When ordered Zr0.5Hf0.5O2 (space group Pmc21, #26) is calculated with RPBE, the average volume per atom is 21.6 Å3/atom.
When rhombohedral NaNbO3 (space group R3c, #161) is calculated with MACE-MPA-0+D3(BJ) (machine-learned potential), the average volume per atom is 12.3 Å3/atom. When it is measured, the volume is 11.93 Å³/atom (84 K, diffraction).
When CrB-type VB (space group Cmcm) is calculated with PBE, the average volume per atom is 9.1 Å3/atom. As measured, it has a volume of 9.16 Å³/atom (295 K, diffraction).
We ran r2SCAN+rVV10 on strontium zirconium lead oxide (Sr2ZrPbO6) (space group Pmm2, #25) and found that its average volume per atom is 14.7 Å3/atom.
When indium gallium aluminum nitride (InGa3Al2N6) (space group Cm, #8) (-1% uniaxial strain along [010]) is calculated with MACE-MPA-0 (machine-learned potential), the average volume per atom is 11.9 Å3/atom.
When tungsten oxide (WO3) (space group P4/nmm, #129) is calculated with PET-OMat-S (machine-learned potential), the average volume per atom is 14.3 Å3/atom. When WO3 (P4/nmm) is measured, the volume is 13.83 Å³/atom (diffraction).
When Ti2SiGe (space group Pmmm) is calculated with r²SCAN, the average volume per atom is 15.2 Å3/atom.
When α-quartz SiO2 (space group P3221) (+0.8% biaxial strain in the (0001) plane) is calculated with PET-OMat-S+D3(BJ) (machine-learned potential), the average volume per atom is 12.8 Å3/atom. In the lab, unstrained SiO2 (P3221) shows a volume of 12.56 Å³/atom (298 K, diffraction).
When lead cadmium sulfide (PbCdS2) (space group P4/mmm, #123) is calculated with PBEsol, the average volume per atom is 22.7 Å3/atom.
When gallium aluminum oxide (GaAlO3) (space group R3c, #161) (+0.5% uniaxial strain along [1-100]) is calculated with MACE-MPA-0 (machine-learned potential), the average volume per atom is 9.3 Å3/atom.
We ran PET-MAD-S 1.6 (machine-learned potential) on the Zr-Ti compound ZrTi5 (space group P-6m2, #187) and found that its average volume per atom is 18.5 Å3/atom.
We ran PBEsol on ordered Sn0.125Si0.875C (space group P3m1, #156) (-3% uniaxial strain along [0001]) and found that its average volume per atom is 10.7 Å3/atom.
When InGaAlAs3 (space group P3m1) is calculated with LAK, the average volume per atom is 25.8 Å3/atom.
We ran PET-OMat-S (machine-learned potential) on Li4GeO4 (space group P-1, #2) (-2% biaxial strain in the (001) plane) and found that its average volume per atom is 9.9 Å3/atom. As measured, unstrained Li4GeO4 (Cmcm) has a volume of 9.60 Å³/atom (diffraction).
When BiSb3Se4Te2 (space group Pm, #6) is calculated with MACE-MPA-0+D3(BJ) (machine-learned potential), the average volume per atom is 28.5 Å3/atom.
When palladium cadmium phosphide (PdCdP4) (space group Pc, #7) is calculated with PET-MAD-S 1.6 (machine-learned potential), the average volume per atom is 18.3 Å3/atom.
We ran SevenNet-l3i5 (machine-learned potential) on MnFe2Ni9 (space group P-3m1) (-1.5% biaxial strain in the (0001) plane) and found that its average volume per atom is 10.9 Å3/atom.
When Ga2NAs (space group Cm, #8) is calculated with r²SCAN, the average volume per atom is 16.5 Å3/atom.
We ran GFN1-xTB (tight binding) on ordered Si0.5Ge0.5 (space group Imm2, #44) (+1% biaxial strain in the (001) plane) and found that its average volume per atom is 23.4 Å3/atom.
We ran PBEsol+U+D3(BJ)-ATM on ordered Hf0.5Ti0.5Se2 (space group P21/m, #11) and found that its average volume per atom is 20.5 Å3/atom.
When hafnium zirconium titanium nitride (HfZrTiN3) (space group Imm2, #44) is calculated with PET-MAD-S 1.6 (machine-learned potential), the average volume per atom is 11.2 Å3/atom.
We ran MACE-MPA-0+D3(BJ) (machine-learned potential) on ZrTi5N4O6 (space group Cm) (-0.5% biaxial strain in the (001) plane) and found that its average volume per atom is 11.9 Å3/atom.
When cesium tantalum sulfide (CsTaS3) (space group P63mc, #186) (-2% biaxial strain in the (0001) plane) is calculated with PET-OMat-S (machine-learned potential), the average volume per atom is 28.9 Å3/atom.
When cesium manganese iodide (CsMnI3) (space group P63/mmc, #194) (-3.6% biaxial strain in the (0001) plane) is calculated with r²SCAN, the average volume per atom is 38.8 Å3/atom. When unstrained CsMnI3 (P63/mmc) is measured, the volume is 40.42 Å³/atom (diffraction).
We ran PBEsol on nickel zinc gallium antimonide (Ni3Zn3GaSb) (space group Amm2, #38) (-2.4% biaxial strain in the (001) plane) and found that its average volume per atom is 13.4 Å3/atom.
When LiCaAlF6 (space group P-31c) is calculated with PET-MAD-S 1.6+D3(BJ) (machine-learned potential), the average volume per atom is 11.5 Å3/atom. Experimentally, it has a volume of 11.63 Å³/atom (diffraction).
When antiperovskite Sc3InB (space group Pm-3m) (at 12 GPa) is calculated with AM05, the average volume per atom is 17.7 Å3/atom. Measurements on Sc3InB (Pm-3m) at ambient pressure find a volume of 18.96 Å³/atom (diffraction).
When B3AsSb2 (space group I-4m2, #119) is calculated with MACE-MPA-0 (machine-learned potential), the average volume per atom is 16.9 Å3/atom.
We ran PBEsol on diamond-cubic Ge (space group Fd-3m) and found that its average volume per atom is 23.0 Å3/atom. When it is measured, the volume is 22.64 Å³/atom (298 K, diffraction).
When magnesium hafnium oxide (Mg3Hf2O7) (space group Cmc21, #36) (+3% biaxial strain in the (001) plane) is calculated with MACE-MPA-0 (machine-learned potential), the average volume per atom is 12.1 Å3/atom.
We ran rVV10 on SnMoS3Se (space group P3m1) (at 3 GPa) and found that its average volume per atom is 20.6 Å3/atom.
When Mo2CuNiAl8 (space group P4/mmm) (-2.4% biaxial strain in the (100) plane) is calculated with PBEsol, the average volume per atom is 16.7 Å3/atom.